Calculated properties

r²SCAN run on monoclinic SrCaMnN3 (Cc) finished: spin polarisation of a current along its best direction = 0.0 %, largest altermagnetic splitting = 0.00 eV, mean altermagnetic splitting = 0.000 eV, lead of the best altermagnetic order over the best other = -0.4 meV per magnetic atom
r²SCANh run on rhombohedral AgScS2 (R-3m) finished: calculated least direct gap = 2.82 eV, density = 4.63 g/cm³, energy above competing phases = 26 meV/atom
r²SCAN+U run on monoclinic Cr5O8 (C2) finished: density = 5.05 g/cm³, energy above competing phases = 21 meV/atom, states at Fermi level = 0.09 per eV per atom
r²SCAN with independent particles and HSE06's gap run on tetragonal ordered InSb0.25P0.75 (P-4m2), gap: HSE06, wavelength: 589, thickness: 500 finished: electronic permittivity by independent particles = 11.03
GGA-PBE run on cubic TaIr3 (Pm-3n) finished: formation energy = -0.08 eV/atom
r²SCAN run on cubic sodium antimony hexafluoride (Fm-3m) finished: density = 2.99 g/cm³, energy above competing phases = 7 meV/atom, cohesive energy = 3.84 eV/atom
r²SCAN run on triclinic K2UTcO6 (P-1) finished: largest atomic moment = 1.19 μB, magnetisation = 0.00 T, lead of parallel spins over the best other order = -183 meV per magnetic atom
r²SCAN run on tetragonal Li3SnBi2 (I41/amd) finished: net magnetic moment = 0.00 μB/atom
r²SCAN run on hexagonal Fe2Mo3N6 (P6322) finished: net magnetic moment = 0.00 μB/atom
r²SCAN+rVV10 run on I-Cu2MoS4 (I-42m) finished: calculated least direct gap = 1.56 eV
r²SCANh run on half-Heusler LiMgSb (F-43m) finished: volume = 24.0 Å³/atom
GGA-PBE run on Ti3Sn (Cmcm) finished: shear modulus = 52 GPa, Young's modulus = 135 GPa
r²SCAN run on CaZrSiO5 (P-1) finished: shear modulus = 67 GPa, Young's modulus = 168 GPa
r²SCAN+rVV10 run on trigonal La2PHBr2 (P3m1), no spin finished: calculated least direct gap = 2.79 eV
r²SCAN+rVV10 run on tetragonal LaCoB (P4/nmm) finished: net magnetic moment = 0.13 μB/atom
the learned potential PET-OMATPES, at its own relaxed structure and not DFT's run on monoclinic Ba2CoO3 (C2/c) finished: volume in a learned potential, at its own relaxed structure = 18.86 Å³ per atom, formation energy in a learned potential, at its own relaxed structures = -2.279 eV per atom, energy above rivals in a learned potential, at its own relaxed structures = 43 meV per atom
the free ion's multiplets run on YbBi2O4Cl (P4/mmm) finished: free f ion's effective moment at 300 K = 4.5 μB
r²SCAN run on ThCo11 (I41/amd) finished: largest atomic moment = 1.95 μB, magnetisation = 1.38 T, size of the spin polarisation at Fermi level = 47 %, lead of parallel spins over the best other order = 226 meV per magnetic atom
r²SCAN run on tetragonal CaBeGe (P4/nmm) finished: bulk modulus = 61 GPa
r²SCAN+U run on monoclinic Cs3Na2Ni2F12 (Cm) finished: formation energy = -2.49 eV/atom
HSE run on cubic Li3VS4 (P-43m) finished: calculated band gap = 2.98 eV
r²SCAN run on orthorhombic disodium metasilicate (Cmc21) finished: volume = 12.7 Å³/atom; vs experimental value: volume 12.58 Å³/atom (diffraction)
r²SCAN run on orthorhombic CoIn2 (Fddd) finished: calculated band gap = 0.00 eV
HSE run on rhombohedral KRuO3 (R-3c) finished: calculated band gap = 2.20 eV
r²SCAN run on orthorhombic SrPbCu2O4 (Imm2) finished: volume = 13.5 Å³/atom
GGA-PBE run on PdP2O6 (I4122) finished: calculated least direct gap = 1.35 eV
r²SCAN run on rhombohedral TiCu4Be (R3m) finished: volume = 11.7 Å³/atom
HSE run on Li2PdSi2 (R-3m) finished: calculated band gap = 0.00 eV
r²SCAN+rVV10 run on monoclinic FeVF6 (P2/c) finished: volume = 11.9 Å³/atom
r²SCAN run on K2NaSb (P63/mmc) finished: net magnetic moment = 0.00 μB/atom
r²SCAN+rVV10 run on cubic CsTiBr3 (Pm-3m) finished: density = 4.52 g/cm³, cohesive energy = 3.65 eV/atom
HSE run on orthorhombic CsCdAuO2 (Cmme) finished: calculated least direct gap = 2.57 eV